crystal; space group; case; functional; remark; result; measured
Pt3SSe2Te3; P3m1, #156; under uniaxial strain of +3% in the [1-100] direction; HSE06+D3(BJ); -; calculated band gap 0.00 eV; -
ordered Zr0.25Hf0.75N; I4/mmm, #139; with the lattice vectors of ZrTi3N4; DFT-r2SCAN; -; phonon-limited resistivity at 300 K 8.9 μΩ cm; -
Zn2SiO4; I-42m, #121; +1% strain along [001], no Poisson relaxation; DFT-r2SCAN; -; "mean distance to the nearest neighbour 1.734 Å; shortest distance from Zn to its first shell of neighbours 1.979 Å; longest distance from Zn to its first shell of neighbours 1.979 Å"; -
NaGaO2 (sodium gallium oxide); I-42d, #122; ε_biax = -2% in the (100) plane; DFT-r2SCAN; -; "energy relative to the unstrained cell 4.547 meV/atom; mean in-plane stress, positive in tension -2.911 GPa"; -
AgCu2Br4 (silver copper bromide); I-4, #82; -; DFT-HSE06; -; calculated band gap 0.00 eV; -
Ca3Fe2PbO9; P-3m1; -; DFT (LDA); doubtful: it includes the strain energy of another functional's geometry; formation energy -2.16 eV/atom; -
C15 ZrCo2; Fd-3m; -; rSCAN; -; calculated band gap 0.00 eV; -
Mg2CdHgZn2Te6; P2, #3; biaxially strained by +2.4% in the (001) plane, cell otherwise fixed; TPSSh; -; calculated smallest direct gap 1.018 eV; -
WIr2In; P4/mmm; -; DFT-HSE06; -; bulk modulus 257 GPa; -
Na2MgSiSe4; I-42m; -; DFT-PBEsol; -; formation energy -0.94 eV/atom; -
GeSbTe3; R3m, #160; under uniaxial strain of -1.6% in the [1-100] direction; DFT (LDA); -; lowest optical phonon at the zone centre (negative if imaginary) 48.25 cm⁻¹; -
TaPt6Al intermetallic; P4/mmm, #123; -; DFT-PBEsol; without LO-TO splitting; highest zone-center phonon frequency 242 cm-1; -
Ca2Pd2In intermetallic; Immm, #71; -; PET-OMAD-S (machine-learned potential); -; lowest optical phonon at the zone centre (negative if imaginary) 75.31 cm⁻¹; -
Mg6ZnGa intermetallic; I4/mmm, #139; -; DFT-r2SCAN; -; density of states within about 0.2 eV of the Fermi level 0.347 states/eV per atom; -
SbNbO4; I4_1/a, #88; -; DFT-PBEsol; -; "mean electronic relative permittivity 7.964; long-wavelength refractive index (mean over directions) 2.822; birefringence (extraordinary less ordinary index) -0.283"; SbNbO4 (stibiocolumbite, Pna21): refractive index 2.4588 (single crystal, at 589 nm, greatest principal value)
RbLiO; P4/nmm; -; DFT (LDA); doubtful: it relaxed to a cell whose proportions differ from the given one's by over 8%; volume 14.3 Å³/atom; RbLiO (Pnma): volume 17.11 Å³/atom (diffraction)
GaAl4N5; Immm; at 9 GPa; DFT-PBEsol; -; volume 8.2 Å³/atom; -
vacancy-ordered double perovskite Cs2ZrBr6; -; -; optB88-vdW; -; volume 35.7 Å³/atom; -
AgBS2; C2/c, #15; ε_biax = -3% in the (001) plane; HSE06+D3; without LO-TO splitting; highest zone-center phonon frequency 857 cm-1; -
ZrGeO4; I-4m2, #119; with the lattice vectors of ZrSnO4; DFT-HSE06; -; calculated band gap 3.82 eV; -
Be3ZnSe4 (beryllium zinc selenide); P-43m, #215; P = 8 GPa; DFT-r2SCAN; -; "mean lattice thermal conductivity at 300 K 37.01 W/(m K); mean lattice thermal conductivity at 300 K with a single isotope of each element 43.08 W/(m K)"; -
Ti3Cr2 intermetallic; R-3m, #166; -; BEEF-vdW; without LO-TO splitting; highest zone-center phonon frequency 279 cm-1; -
ordered GaP0.5Sb0.5; P3m1, #156; -; DFT-HSE06; -; calculated band gap 0.00 eV; -
hexagonal BN; -; under uniaxial strain of +2.4% in the [1-100] direction; B3PW91; -; calculated smallest direct gap 6.197 eV; BN (hexagonal (layered), P63/mmc): smallest direct gap 6.42 eV (film, 300 K, photocurrent excitation spectroscopy)